1T-TiS<sub>2</sub> (+2% uniaxial strain along [11-20], other dimensions held) was studied in LDA (remark: without LO-TO splitting), where its maximum zone-center phonon frequency (no LO-TO splitting) equals 381 cm⁻¹.
Within PET-MAD-S 1.6 (machine-learned potential), orthorhombic Cu<sub>2</sub>SnTe<sub>3</sub> (space group Imm2, No. 44) (-0.8% biaxial strain in the (001) plane) (remark: without LO-TO splitting) is found to have a maximum zone-center phonon frequency (no LO-TO splitting) of 187 cm⁻¹.
Ba2Cu2STeSe (space group Cm) (+1% biaxial strain in the (001) plane) was studied in PBEsol (remark: without LO-TO splitting), where its maximum zone-center phonon frequency (no LO-TO splitting) equals 266 cm⁻¹.
Within r²SCAN, rhombohedral MgZn<sub>4</sub>Se<sub>2</sub>Te<sub>3</sub> (space group R3m, No. 160) (remark: without LO-TO splitting) is found to have a maximum zone-center phonon frequency (no LO-TO splitting) of 304 cm⁻¹.
Within r²SCAN, rhombohedral Ni<sub>4</sub>Au (space group R-3m, No. 166) (at 2 GPa) (remark: without LO-TO splitting) is found to have a maximum zone-center phonon frequency (no LO-TO splitting) of 287 cm⁻¹.
rhombohedral La<sub>2</sub>IrTe (space group R-3m, No. 166) was studied in HSE06 (remark: without LO-TO splitting), where its maximum zone-center phonon frequency (no LO-TO splitting) equals 153 cm⁻¹.
Within PET-OMat-S (machine-learned potential), K2CaMgAs2 (space group P-4m2) (remark: without LO-TO splitting) is found to have a maximum zone-center phonon frequency (no LO-TO splitting) of 243 cm⁻¹.
Within r²SCAN+D3(BJ), rhombohedral YAuSTe (space group R-3m, No. 166) (on the lattice of LaAuSTe) (remark: without LO-TO splitting) is found to have a maximum zone-center phonon frequency (no LO-TO splitting) of 277 cm⁻¹.
rhombohedral CdGaAsS (space group R3m, No. 160) was studied in HSE06 (remark: without LO-TO splitting), where its maximum zone-center phonon frequency (no LO-TO splitting) equals 314 cm⁻¹.
Within PET-MAD-S 1.6+D3(BJ) (machine-learned potential), rhombohedral ScIn<sub>3</sub>GaN<sub>5</sub> (space group R3m, No. 160) (remark: without LO-TO splitting) is found to have a maximum zone-center phonon frequency (no LO-TO splitting) of 684 cm⁻¹.
monoclinic CaOBr (space group C2/m, No. 12) was studied in HSE06+D3 (remark: without LO-TO splitting), where its maximum zone-center phonon frequency (no LO-TO splitting) equals 943 cm⁻¹.
rhombohedral SrAgZnGa (space group R3m, No. 160) was studied in PBEsol (remark: without LO-TO splitting), where its maximum zone-center phonon frequency (no LO-TO splitting) equals 193 cm⁻¹.
Within LDA, NbC (space group P-6m2) (remark: without LO-TO splitting) is found to have a maximum zone-center phonon frequency (no LO-TO splitting) of 521 cm⁻¹. In experiments on NbC (Fm-3m), the zone-centre TO phonon is 17 THz (zone-centre optical mode, TO and LO not distinguished).
Within MACE-MPA-0 (machine-learned potential), PtPdCu2 (space group Fm-3m) (remark: without LO-TO splitting) is found to have a maximum zone-center phonon frequency (no LO-TO splitting) of 195 cm⁻¹.
double perovskite Ba2CdWO6 (space group Fm-3m) was studied in PET-OMat-S (machine-learned potential) (remark: without LO-TO splitting), where its maximum zone-center phonon frequency (no LO-TO splitting) equals 804 cm⁻¹. When it is measured, the highest zone-centre phonon is 845 cm⁻¹ (powder, Raman).
trigonal InGa<sub>4</sub>AlSb<sub>6</sub> (space group P3m1, No. 156) (-4.5% uniaxial strain along [11-20]) was studied in PBEsol (remark: without LO-TO splitting), where its maximum zone-center phonon frequency (no LO-TO splitting) equals 324 cm⁻¹.
trigonal SnI<sub>2</sub> (space group P3m1, No. 156) was studied in LDA (remark: without LO-TO splitting), where its maximum zone-center phonon frequency (no LO-TO splitting) equals 156 cm⁻¹.
Within SevenNet-l3i5+D3(BJ) (machine-learned potential), tetragonal AgBiOSe (space group P4/nmm, No. 129) (remark: without LO-TO splitting) is found to have a maximum zone-center phonon frequency (no LO-TO splitting) of 431 cm⁻¹.
tetragonal TaPd<sub>6</sub>Sn (space group P4/mmm, No. 123) was studied in MACE-MPA-0 (machine-learned potential) (remark: without LO-TO splitting), where its maximum zone-center phonon frequency (no LO-TO splitting) equals 212 cm⁻¹.
Within rev-vdW-DF2, TeO2 (space group C2/c) (remark: without LO-TO splitting) is found to have a maximum zone-center phonon frequency (no LO-TO splitting) of 626 cm⁻¹. In experiments on TeO2 (P41212), the highest zone-centre phonon is 786 cm⁻¹ (at 85 K, by Raman scattering, on a single crystal).
Within PBEsol, tetragonal BeHg<sub>4</sub>Te<sub>5</sub> (space group I-4, No. 82) (remark: without LO-TO splitting) is found to have a maximum zone-center phonon frequency (no LO-TO splitting) of 420 cm⁻¹.
tetragonal Ti<sub>2</sub>AgCu (space group P4mm, No. 99) (on the lattice of Hf2AgCu) was studied in HSE06 (remark: without LO-TO splitting), where its maximum zone-center phonon frequency (no LO-TO splitting) equals 253 cm⁻¹.
Within MACE-MPA-0 (machine-learned potential), Mg5TiSn2 (space group C222) (remark: without LO-TO splitting) is found to have a maximum zone-center phonon frequency (no LO-TO splitting) of 237 cm⁻¹.
InSbSeTe2 (space group C2/m) (+3% uniaxial strain along [010]) was studied in r²SCAN+D3(BJ) (remark: without LO-TO splitting), where its maximum zone-center phonon frequency (no LO-TO splitting) equals 182 cm⁻¹.
PdAg2Sn4 (space group R-3m) was studied in r²SCAN (remark: without LO-TO splitting), where its maximum zone-center phonon frequency (no LO-TO splitting) equals 176 cm⁻¹.
tetragonal YCuIn<sub>5</sub> (space group P4/mmm, No. 123) was studied in HSE06 (remark: without LO-TO splitting), where its maximum zone-center phonon frequency (no LO-TO splitting) equals 169 cm⁻¹.
Within SevenNet-l3i5 (machine-learned potential), cubic ZrAuGa (space group F-43m, No. 216) (remark: without LO-TO splitting) is found to have a maximum zone-center phonon frequency (no LO-TO splitting) of 167 cm⁻¹.
Within PET-OMat-S (machine-learned potential), rhombohedral Nb<sub>2</sub>Cr<sub>3</sub>Mo (space group R-3m, No. 166) (+1% biaxial strain in the (0001) plane) (remark: without LO-TO splitting) is found to have a maximum zone-center phonon frequency (no LO-TO splitting) of 372 cm⁻¹.
Na2BiOF5 (space group I4mm) was studied in HSE06 (remark: without LO-TO splitting), where its maximum zone-center phonon frequency (no LO-TO splitting) equals 695 cm⁻¹.
wurtzite BP (space group P6<sub>3</sub>mc, No. 186) was studied in PET-OMAD-S (machine-learned potential) (remark: without LO-TO splitting), where its maximum zone-center phonon frequency (no LO-TO splitting) equals 790 cm⁻¹. In experiments on BP (zinc blende, F-43m), the highest zone-centre phonon is 794 cm⁻¹ (300 K, Raman scattering).
tetragonal LaPt<sub>3</sub>P (space group P4mm, No. 99) was studied in PET-MAD-S 1.6 (machine-learned potential) (remark: without LO-TO splitting), where its maximum zone-center phonon frequency (no LO-TO splitting) equals 359 cm⁻¹.
Within EAM (force field), rhombohedral Mg<sub>2</sub>Pb<sub>3</sub> (space group R-3m, No. 166) (remark: doubtful: it relaxed to a cell whose proportions differ from the given one's by over 8%; without LO-TO splitting) is found to have a maximum zone-center phonon frequency (no LO-TO splitting) of 187 cm⁻¹.